compound & symmetry & case & observed & method & calculated band-gap energy [eV] \\
\hline
monoclinic RuLa₄N & C2/m & - & - & r2SCAN+rVV10 & 0.00 \\
Sc₀.₆₂₅Lu₀.₃₇₅VO₄ & I4₁/amd & substitutionally disordered alloy & - & HSE06 & 4.26 \\
BAs₀.₆₃₁P₀.₃₆₉ & F4̄3m & substitutionally disordered alloy & - & HSE06 & 1.86 \\
Cu2ZnSi0.125Ge0.875S4 & Pmn21 & random alloy & - & HSE06 & 1.85 \\
Y0.65Sc0.35VO4 & I41/a & random alloy & - & HSE06 & 4.19 \\
Cu₂ZnSi₀.₅Sn₀.₅S₄ & Pmn2₁ & substitutionally disordered alloy & undoped Cu2ZnSi0.5Sn0.5S4 (alloy, I-4): band gap 1.7 eV (optical gap) & HSE06 & 1.76 \\
Ga₀.₇₅₄In₀.₂₄₆P & F4̄3m & substitutionally disordered alloy & - & HSE06 & 2.27 \\
Cu₂CdSiSe₁.₅S₂.₅ & Pmn2₁ & substitutionally disordered alloy & - & HSE06 & 2.03 \\
Ti0.359Zr0.641S2 & P-3m1 & random alloy & - & HSE06 & 1.28 \\
CaFe0.25Mg0.75Si2O6 & C2/c & random alloy & - & HSE06 & 3.88 \\
Sc₂Te₂.₆₈₈S₀.₃₁₂ & Fddd & substitutionally disordered alloy & - & HSE06 & 0.66 \\
LuV0.75P0.25O4 & I41/amd & random alloy & - & HSE06 & 4.61 \\